alpha-GeTe (R3m) by PET-OMat-S (machine-learned potential) -> bulk modulus 29 GPa; vs measured: bulk modulus = 38.7 GPa (rhombohedral, ceramic, 300 K, derived from ultrasonic sound velocities)
zirconium(IV) sulfide (Fm-3m) by GFN1-xTB (tight binding) -> bulk modulus 80 GPa; vs measured: ZrS2 (P-3m1): bulk modulus = 32.7 GPa (powder, synchrotron XRD without pressure medium)
tiemannite (mercuric selenide) by PBE -> bulk modulus 42 GPa; vs measured: bulk modulus = 48.3 GPa
zirconium germanate (P4/nbm) by rigid-ion Morse (force field) -> bulk modulus 262 GPa; vs measured: ZrGeO4 (I41/a): bulk modulus = 238 GPa
AuCo4GaS8 (F-43m) by PET-OMat-S (machine-learned potential) -> bulk modulus 108 GPa
Zn5HgSTe5 (Cm) by Stillinger-Weber (force field) -> bulk modulus 63 GPa
Cd2ZnS3 (Imm2) by PET-OMAD-S+D3(BJ) (machine-learned potential) -> bulk modulus 70 GPa
In2BSb3 (P-3m1) by MACE-MPA-0 (machine-learned potential) -> bulk modulus 25 GPa
GaAlN2 (P4/mmm) by PBE -> bulk modulus 233 GPa
body-centered tetragonal zinc(II) oxide by PBEsol -> bulk modulus 132 GPa; vs measured: ZnO (hexagonal, P63mc): bulk modulus = 143.5 GPa (single crystal, 293 K, Reuss value from single-crystal elastic constants)
InAlSe3 (R-3) by PBEsol -> bulk modulus 71 GPa
Hf2N2S (P6_3/mmc) by SevenNet-l3i5 (machine-learned potential) -> bulk modulus 166 GPa
ordered HgS0.25Se0.75 (P3m1) by PBEsol -> bulk modulus 53 GPa
SrPbTi2O6 (Fm-3m) by PW91 -> bulk modulus 184 GPa
ReMo3S8 (P-6m2) by GFN1-xTB (tight binding) (remark: doubtful: it relaxed to a cell whose proportions differ from the given one's by over 8%) -> bulk modulus 53 GPa
NbSi4C5 (I-4m2) by PET-OMat-S (machine-learned potential) -> bulk modulus 197 GPa
rock-salt SnAs (Fm-3m) by PBE -> bulk modulus 65 GPa
palladium by PBEsol -> bulk modulus 208 GPa; vs measured: bulk modulus = 189 GPa (isothermal)
ordered Sn0.1Si0.9 (I-4) by PBE -> bulk modulus 81 GPa
Y2InN3 (P-3m1), in the unit cell of Sc2InN3 by PBEsol -> bulk modulus 330 GPa
Cd5Hg3Te8 (Cm) by Stillinger-Weber (force field) -> bulk modulus 42 GPa
NaLaSn2O6 (P4/mmm), at 12 GPa by revPBE+U -> bulk modulus 194 GPa
MgCdW2O8 (P2) by PET-OMat-S (machine-learned potential) -> bulk modulus 124 GPa
Co2CO (P-6m2) by SevenNet-0 (machine-learned potential) -> bulk modulus 332 GPa
diamond cubic Si (Fd-3m) by CHGNet 0.3.0 (machine-learned potential) -> bulk modulus 70 GPa; vs measured: bulk modulus = 97.8 GPa (single crystal, 293 K, from single-crystal elastic constants)
CsKFCl (P4/mmm) by PET-MAD-S 1.6 (machine-learned potential) -> bulk modulus 19 GPa
tantalum metal (Im-3m) by revPBE -> bulk modulus 189 GPa; vs measured: bulk modulus = 200 GPa
HfTiNbN3 (P3m1) by PET-MAD-S 1.6 (machine-learned potential) -> bulk modulus 229 GPa
gold by r2SCAN -> bulk modulus 155 GPa; vs measured: bulk modulus = 172 GPa (298 K, adiabatic, polycrystalline average)
Sc2GaN3 (P-3m1) by PBE -> bulk modulus 200 GPa
HfCoSi (F-43m) by MACE-MPA-0 (machine-learned potential) -> bulk modulus 185 GPa
Nb2SiC (P4/mmm) by PBE -> bulk modulus 196 GPa